1. orthorhombic ScP5O14 (Pnma, no. 62): Slack's formula on r2SCAN's elastic constants phonon thermal conductivity at T = 300 K (Slack model) 1.1 W/(m K)
2. cubic Nd2Sn2O7 (neodymium tin oxide) (Fd-3m, no. 227): r2SCAN, of the electrons alone, at long wavelengths birefringence magnitude 0.000, index of refraction (n) 2.039
3. orthorhombic Sc4Sb3S (Cmmm, no. 65): the Boltzmann equation for a metal (r2SCAN, scaled by Ziman's formula, with PBEsol's spin-orbit correction) phonon-limited resistivity at 77 K from the Ziman formula (r2SCAN, including any spin-orbit correction) 3.77 μΩ·cm
4. monoclinic Pb3(AsO4)2 (lead orthoarsenate) (P21/c, no. 14): strained cells' stresses (r2SCAN+rVV10) longitudinal modulus M passed to AMSET 92 GPa
5. rhombohedral CuPdBa2 (R3m, no. 160): r2SCAN+rVV10 bulk modulus 20 GPa
6. tetragonal Al2ZnV (I4/mmm, no. 139): DFT-r2SCAN bulk modulus 121 GPa
7. rhombohedral Ba2N (dibarium nitride) (R-3m, no. 166): anisotropic Eliashberg theory in r2SCAN anisotropic Eliashberg Tc (r2SCAN) 0.4 K
8. ThSiO4 (I41/amd): DD-RSH-CAM with spin-orbit coupling calculated Eg 8.72 eV
9. Y2Hf3N4 (P-3m1), (10-13) surface: DFT-r2SCAN surface formation energy 1.45 J/m²
10. 3R-niobium(IV) sulfide (R3m, no. 160), wavelength: 633, thickness: 10: DFT-r2SCAN redness (a*) 1, b* component in CIE L*a*b* color space -12, chroma C* 12, flat-surface solar absorptance 69 %, light transmittance τv of a layer of thickness 10 nm under daylight illumination 68 %, hyperbolic bandwidth 0.40 eV
11. olivine-type Ca2GeS4: HSE06 with spin-orbit coupling where it matters, at 300 K m*_DOS,h (HSE06) 2.26 mₑ
12. tetragonal IrRbSi (P4/nmm, no. 129): DFT-r2SCAN ħω_p,a 2.51 eV, plasma energy along the b direction 2.51 eV, Drude plasma frequency for E ∥ c 0.15 eV
13. Ca6RuO8 (Fm-3m): DFT-r2SCAN D_calc 3.72 g/cm3, formation energy ΔEcp relative to the most competing phases 10 meV per atom, cohesive energy 5.60 eV/atom
14. monoclinic Ru2GeP(011) surface (P21/m, no. 11): DFT-r2SCAN workfunction 4.78 eV
15. orthorhombic Sn2Pr(061) surface (Cmmm, no. 65): DFT-r2SCAN workfunction 4.09 eV
16. orthorhombic GaSc4S2 (Cmcm, no. 63): DFT-r2SCAN D_calc 3.80 g/cm3, formation energy ΔEcp relative to the most competing phases 3 meV per atom, cohesive energy 5.00 eV/atom, DOS at the Fermi level 0.63 per eV per atom
17. trigonal Mg2K2Si2O7 (P-31m, no. 162): DFT-r2SCAN r2SCAN phonon thermal conductivity in the a direction at 300 K from Boltzmann transport theory 6.01 W/(m K), lattice thermal cond. κ_latt ∥ b (T = 300 K, r2SCAN, Boltzmann eq.) 6.01 W/(m K), phonon thermal conductivity along the c axis at 300 K from r2SCAN Boltzmann transport calculations 8.91 W/(m K), Λ50 at 300 K (phonon BTE, r2SCAN) 20.8 nm, isotope-pure κph at T = 300 K, averaged over directions (BTE, r2SCAN) 7.07 W/(m K), 4ph scattering rate Γ_4ph normalised by the total rate for heat-carrying modes at 300 K (BTE with r2SCAN force constants) 8.1 %
18. brookite titanium(IV) oxide (Pbca, no. 61): r2SCAN with independent particles and HSE06's gap, at long wavelengths long-wavelength birefringence in the independent-particle approximation 0.079, n(0) (IPA) 2.36; vs measured: size of the birefringence = 0.117 (brookite, single crystal, at 589 nm), refractive index = 2.7 (brookite)
19. BaYCuS3 (Cmcm): strained cells' levels (r2SCAN, without spin-orbit coupling) electron deformation potential 1.9 eV
20. wulfenite (PbMoO4) (I41/a): DFT-r2SCAN r2SCAN phonon thermal conductivity in the a direction at 300 K from Boltzmann transport theory 1.40 W/(m K), lattice thermal cond. κ_latt ∥ b (T = 300 K, r2SCAN, Boltzmann eq.) 1.40 W/(m K), phonon thermal conductivity along the c axis at 300 K from r2SCAN Boltzmann transport calculations 1.24 W/(m K), Λ50 at 300 K (phonon BTE, r2SCAN) 4.2 nm, isotope-pure κph at T = 300 K, averaged over directions (BTE, r2SCAN) 1.35 W/(m K), 4ph scattering rate Γ_4ph normalised by the total rate for heat-carrying modes at 300 K (BTE with r2SCAN force constants) 15.7 %; vs measured: thermal conductivity = 1.5 W/(m K) (295 K, quoted from Pinnow et al.), thermal conductivity = 1.5 W/(m K) (along c)
21. rhombohedral ZnMg4Se5 (R3m, no. 160): TASK calculated offset of the lowest direct gap above the band gap from the TASK meta-GGA 0.00 eV
22. monoclinic La2SiP (C2/m, no. 12): DFT-r2SCAN E_f -1.20 eV/atom
23. stannite ZnCu2SiTe4(001) surface (I-42m, no. 121): r2SCAN+rVV10 ionisation energy 4.68 eV
24. orthorhombic Zr(SO4)2 (zirconium disulfate) (Pnma, no. 62): DFT-r2SCAN D_calc 3.63 g/cm3, formation energy ΔEcp relative to the most competing phases -108 meV per atom, cohesive energy 5.16 eV/atom; vs measured: density = 3.71 g/cm³ (α, single crystal, direct density measurement)
25. Ti2N2F (I4/mmm): DFT-r2SCAN magnetic moment per atom 0.00 μB/atom
26. tetragonal In5AgSe8 (P-42m, no. 111): DFT-HSE06 κ_lat (a axis, 300 K, HSE06 BTE) 3.09 W/(m K), lattice thermal conductivity along the b axis at 300 K from the Boltzmann transport equation with HSE06 3.09 W/(m K), component of the lattice thermal conductivity tensor along c at 300 K (DFT-HSE06, BTE) 1.42 W/(m K), thermal-conductivity-weighted median phonon mean free path at 300 K from HSE06 BTE calculations 68.6 nm, isotropic average of κl at 300 K in the absence of isotopic disorder (HSE06 Boltzmann transport calculation) 2.55 W/(m K), relative weight of the four-phonon channel in the scattering of phonons that carry heat, from HSE06-based Boltzmann transport at 300 K 19.0 %
27. monoclinic CdAg2SiTeSe3 (Cm, no. 8): DFT-r2SCAN shear modulus 14 GPa, Young's modulus 39 GPa
28. orthorhombic Bi2ZnK4 (C2221, no. 20): DFT-HSE06 calculated Eg^dir 0.98 eV
29. monoclinic Rh5La7 (C2/m, no. 12): DFT-r2SCAN E_f -0.70 eV/atom
30. triclinic Nb3Bi7Ba10O30 (P-1, no. 2): DD-r2SCANH with spin-orbit coupling calculated Eg 1.77 eV
31. cubic ZnMg3S4 (P-43m, no. 215): DFT-HSE06 phonon thermal conductivity in the direction of highest conductivity at 300 K from HSE06 Boltzmann transport calculations 17.82 W/(m K)
32. Sr3FeMoO7 (I4mm): r2SCAN+U shear modulus 66 GPa, Young's modulus 169 GPa